cubic Rb2AgYF6 [Fm-3m, No. 225] / HSE06 / volume: 19.4 Å³ per atom
C14H4S12 [P-1] / HSE06+D3 / calculated band gap E_g: 2.13 eV
monoclinic C6HBr2N3O6 [C2, No. 5] / LDA (remark: doubtful) / electron effective mass: 4.77 mₑ
MgVF6 [C2/m], -2% biaxial strain in the (100) plane / HSE06 / volume: 13.5 Å³ per atom
tetragonal SrCu3O4 [P4/mmm, No. 123] / r²SCAN / volume: 13.3 Å³ per atom
orthorhombic ordered Ta0.5Nb0.5N [Imm2, No. 44] / HSE06@PBE / calculated band gap E_g: 0.86 eV
K5AuCl4 [C2/m] / HSE06 / calculated band gap E_g: 3.94 eV
orthorhombic PbCdSe2 [Pmc21, No. 26] / SCAN0 / strong-absorption onset (α = 10 μm⁻¹): 3.522 eV / optical reflectance for 589 nm light: 20.08 % / refractive index at a wavelength of 589 nm: 2.624 / 589 nm extinction coefficient: 0.000 / refractive index at a wavelength of 193 nm: 1.737 / 193 nm extinction coefficient: 1.997
rhombohedral RaSrSTe [R3m, No. 160] / HSE06 / elastic stiffness constant C13: 26.08 GPa / elastic stiffness constant C33: 61.33 GPa / elastic stiffness constant C44: 28.54 GPa / VRH Poisson's ratio: 0.257 / longitudinal acoustic velocity (polycrystalline average): 3.490 km/s / transverse elastic wave velocity in the polycrystal: 1.997 km/s
hexagonal ordered Ba0.5Sr0.5O [P-6m2, No. 187] / GW (G0W0 from PBE) / calculated E_g (direct): 4.203 eV
tetragonal Co3FePdNi3 [P4mm, No. 99] / PBEsol+DMFT / max. long-lived d moment (PM state): 2.472 μB / largest instantaneous d-electron local moment: 2.747 μB
orthorhombic CClF3 [Cmc21, No. 36], at 1.5 gigapascals / HSE06+D3 (remark: doubtful: two programs disagree under rVV10) / volume: 14.6 Å³ per atom
monoclinic Cs2RbTl3I6 [C2/m, No. 12] / PBEsol / volume: 46.8 Å³ per atom
trigonal ordered Mg0.375Zn0.625S0.75Te0.25 [P3m1, No. 156] / PBEsol / elastic stiffness constant C13: 38.44 GPa / elastic stiffness constant C33: 105.5 GPa / elastic stiffness constant C44: 17.98 GPa / VRH Poisson's ratio: 0.331 / longitudinal acoustic velocity (polycrystalline average): 4.841 km/s / transverse elastic wave velocity in the polycrystal: 2.432 km/s
cubic Na3ScF6 [Fm-3m, No. 225] / PBEsol / volume: 14.4 Å³ per atom; vs experimental value: Na3ScF6 (P21/c): volume = 13.20 Å³/atom (diffraction)
Be2Zn3Se3Te2 [R3m] / PBEsol / electron effective mass: 0.13 mₑ
hexagonal Sn2GeN [P63/mmc, No. 194] / MACE-MPA-0 (machine-learned potential) / heat of formation: 0.42 eV per atom
monoclinic CaIn2SiO6 [Cc, No. 9], biaxially strained by -3.6% in the (001) plane / PBEsol / strain energy E_s: 17.81 meV per atom / average in-plane normal stress (+ tensile, − compressive): -6.161 GPa
MgZn7O8 [P3m1] / PBEsol / direction-averaged hole mass m_h (harmonic mean): 0.534 mₑ
trigonal Mo2Ru3 [P3m1, No. 156], +0.75% strain applied along the [0001] axis / PBEsol / calculated band gap E_g: 0.00 eV
Cu3AuPd6 [C2] / SevenNet-l3i5 (machine-learned potential) / lowest zone-center optical phonon frequency (negative if imaginary): 49.47 1/cm
orthorhombic S [Pnnm, No. 58], biaxially strained by +1.5% in the (001) plane / r2SCAN+D3(BJ) / largest S–ligand distance in the first coordination shell: 2.054 Å / out-of-plane strain normal to (001): -0.547 %
anti-CdI2-type Ta2C, biaxially strained by -3% in the (10-10) plane / MACE-MPA-0 (machine-learned potential) / volume: 13.3 Å³ per atom; vs experimental value: unstrained Ta2C (P-3m1): volume = 13.77 Å³/atom (293 K, diffraction)
hexagonal ZrAl2 [P6222, No. 180] / MS-B86bl / density of states within about 0.2 eV of the Fermi energy: 1.180 states/eV per atom